Calculated properties

Task: estimate the rVV10 result for C$_{14}$H$_4$Te$_{12}$ (space group No. 2).
Answer: mean atomic volume 20.9 Å³ per atom

Task: estimate the SOGGA result for MoY$_3$S$_6$ (space group No. 148) (remark: not the ground state; doubtful: it includes the strain energy of another functional's geometry).
Answer: formation energy per atom -1.61 eV/atom

Q: What does GGA-PBEsol give for CaSbO$_3$ (space group No. 148) (at the lattice parameters of CaBiO$_3$)?
A: The median photon energy of the optical transitions is 5.050 eV.

Q: What does LAK give for WSc$_6$O$_{12}$ (space group No. 148) (remark: doubtful)?
A: The electron effective mass is 4.86 m0.

Task: estimate the LDA (VWN) result for AlRh$_2$YGe (space group No. 129).
Answer: density of states within about 0.2 eV of the Fermi energy 0.571 states/eV per atom

Q: What does PBEsol+SOC give for NaTaO3 (space group Pm-3m) (on the lattice of NaUO3)?
A: The calculated E$_{gap}$ is 1.51 eV.
As measured, unstrained NaTaO3 (perovskite, Pnma) has a band gap of 4.0 eV (powder, diffuse reflectance).

Q: What does PBEsol+SOC give for CuCoO$_4$ (space group No. 65)?
A: The density of states within about 0.2 eV of the Fermi energy is 0.737 states/eV per atom, the maximum site-projected spin moment is 0.923 Bohr magnetons and the maximum absolute site-resolved orbital moment m$_{orb}$ is 0.030 Bohr magnetons.

Q: What does r²SCAN give for ZnIn$_2$N (space group No. 63) (uniaxially strained by -3% along [100])?
A: The length of lattice vector a is 3.252 Å, the b-axis length is 16.53 Å, the length of lattice vector c is 4.959 Å, the ρ is 7.701 g/cm3, the average nearest-neighbour interatomic distance is 2.395 Å and the shortest In nearest-neighbour distance is 2.265 Å.

Q: What does PET-OMat-S (machine-learned potential) give for ScSbS (space group P4/nmm) (+1.5% uniaxial strain along [001])?
A: The elastic strain energy is 1.829 meV atom⁻¹ and the applied uniaxial stress (σ > 0 for tension) is 1.825 GPa.

Q: What does r²SCAN give for HfZr3Co4Pt4In4 (space group P-43m) (spins up-up-down-down) (remark: doubtful)?
A: The energy relative to the state initialized with parallel spins is -6.440 meV per Co atom.

Task: estimate the HSE result for VTl$_2$SCl$_5$ (space group No. 107).
Answer: mean atomic volume 26.7 Å³ per atom

Q: What does GGA-PBEsol give for WFeIr6 (space group P4/mmm)?
A: The transverse acoustic velocity v$_T$ in polycrystalline form is 3.219 km s⁻¹ and the θ$_D$ from the mean sound velocity is 441.9 K.

Task: estimate the MS0 result for Pb3SnSe4 (space group C2/m).
Answer: formation energy per atom -0.47 eV/atom

Q: What does r²SCAN give for MgNa$_4$Si$_2$Se$_6$ (space group No. 5) (uniaxially strained by -3% along [100])?
A: The mean atomic volume is 23.1 Å³ per atom.

Q: What does optB86b-vdW give for Sr3Al2In4 (space group C2/m)?
A: The calculated E$_{gap}$ is 0.00 eV.

Q: What does PET-OMAD-S (machine-learned potential) give for GaHg$_2$AgSe$_2$S$_2$ (space group No. 1)?
A: The formation energy per atom is -0.33 eV/atom.